Computed values

Task: estimate the r²SCAN result for ScMnC2 in P63/mmc.
Answer: net magnetic moment μ 0.00 μB/atom

Task: estimate the r2SCAN+U+rVV10 result for K4MnCl6 in R-3c (remark: the magnetic order is undecided).
Answer: net magnetic moment μ 0.00 μB/atom

Task: estimate the HSE result for MgTcO3 in R-3.
Answer: computed min. direct gap 3.58 eV

Task: estimate the r²SCAN result for Co15Ni2Pd in P-62m, no. 189.
Answer: crystal density 9.36 g/cm³, energy above the convex hull of competing phases 40 meV atom⁻¹ and electronic DOS g(EF) 0.77 per eV per atom

Task: estimate the r²SCAN result for the (0 0 1) surface plane of Na2SnSr in Pmmn, no. 59.
Answer: specific surface energy 0.43 J m-2

Q: What does r²SCAN give for Mn2CoGa in Cmcm?
A: The maximum local magnetic moment is 3.45 Bohr magnetons, the volume magnetization μ0M is 1.89 T, the absolute value of the spin polarization at EF is 2 % and the magnetic energy difference ΔE = E_other − EFM (lowest-energy other order) is 116 meV per magnetic atom.
In the lab, Mn2CoGa (F-43m) shows a saturation moment per atom of 0.495 μB (polycrystal, 5 K, SQUID).

Q: What does r2SCAN+U give for Ni10O16Si3 in R-3m, no. 166?
A: The formation energy is -1.83 eV/atom.

Q: What does r²SCAN give for the (101) surface of Zr4CoPd4Pb4 in P-42m?
A: The specific surface energy is 1.41 J m-2.

Q: What does PBEsol+DMFT at 600 K, paramagnetic give for Ba2MoO4 in I4/mmm, no. 139?
A: The m*/m_DFT from DMFT is 2.39, the electronic specific heat coefficient γ per formula unit from dynamical mean-field theory is 18.5 mJ/(mol K²), the largest equal-time local moment ⟨m_z²⟩^(1/2) from dynamical mean-field theory (DMFT) is 1.95 Bohr magnetons, the largest screened local moment along one axis from paramagnetic DMFT is 1.12 Bohr magnetons and the Eg (DMFT, paramagnetic) is 0.0 eV.

Task: estimate the G₀W₀@r2SCAN, before the exciton result for Sc2Zr4O8Se2S in P-3m1.
Answer: computed G0W0 band gap without excitonic effects 2.60 eV

Q: What does r2SCAN+rVV10 give for CuS2 in C2/m?
A: The shear modulus μ is 31 GPa and the modulus of elasticity is 84 GPa.

Task: estimate the r²SCAN result for Be2C2Ta in P-3m1, no. 164.
Answer: average volume per atom 8.6 Å3/atom

Q: What does r²SCAN give for the (210) surface of PtGa in P213?
A: The electron work function is 4.85 eV.

Task: estimate the GGA-PBEsol result for Fe4Si2Zr in P4_2/mnm, no. 136.
Answer: K0 199 GPa

Q: What does r²SCAN give for the (310) surface of Cs2Au2Sn in I41/amd (remark: perhaps lowered by a distortion)?
A: The specific surface energy is 0.22 J m-2.

Task: estimate the r2SCAN+rVV10 result for AlCrFO4 in Pnna, no. 52.
Answer: net magnetic moment μ 0.00 μB/atom

Task: estimate the r2SCAN+U result for Cu3VO3 in P21.
Answer: crystal density 5.50 g/cm³, energy above the convex hull of competing phases 163 meV atom⁻¹ and electronic DOS g(EF) 0.17 per eV per atom

Task: estimate the r²SCAN result for YSc2Ge in Pnma (no spin).
Answer: crystal density 4.32 g/cm³, cohesion energy 4.57 eV/atom and electronic DOS g(EF) 1.227 per eV per atom

Q: What does r2SCAN+U give for Mn2NiO4 in P2/m, no. 10?
A: The net magnetic moment μ is 0.86 μB/atom.
Measurements on Mn2NiO4 (phase not stated) find a saturation moment per atom of 0.25 μB (4.2 K, cation distribution parameter y = 0.93).

Task: estimate the r²SCAN result for Rb6Ba14P6SI14 in P-3.
Answer: crystal density 4.09 g/cm³, energy above the convex hull of competing phases 7 meV atom⁻¹ and cohesion energy 3.58 eV/atom

Task: estimate the r2SCAN+rVV10 result for Gd2O5Sn in R3m, no. 160 (remark: the magnetic order is undecided).
Answer: maximum local magnetic moment 6.85 Bohr magnetons, volume magnetization μ0M 0.00 T and magnetic energy difference ΔE = E_other − EFM (lowest-energy other order) -3 meV per magnetic atom

Task: estimate the r2SCAN+rVV10 result for Ca2Ge5Se8Sn in Cmmm, no. 65.
Answer: crystal density 5.25 g/cm³, cohesion energy 3.83 eV/atom and electronic DOS g(EF) 0.012 per eV per atom

Q: What does r2SCAN+rVV10 give for O5Pb3Zr in P2_1/c, no. 14?
A: The average volume per atom is 17.1 Å3/atom.

Task: estimate the r²SCAN result for Cu3Ge2Mn3 in P-6m2, no. 187.
Answer: formation energy -0.04 eV/atom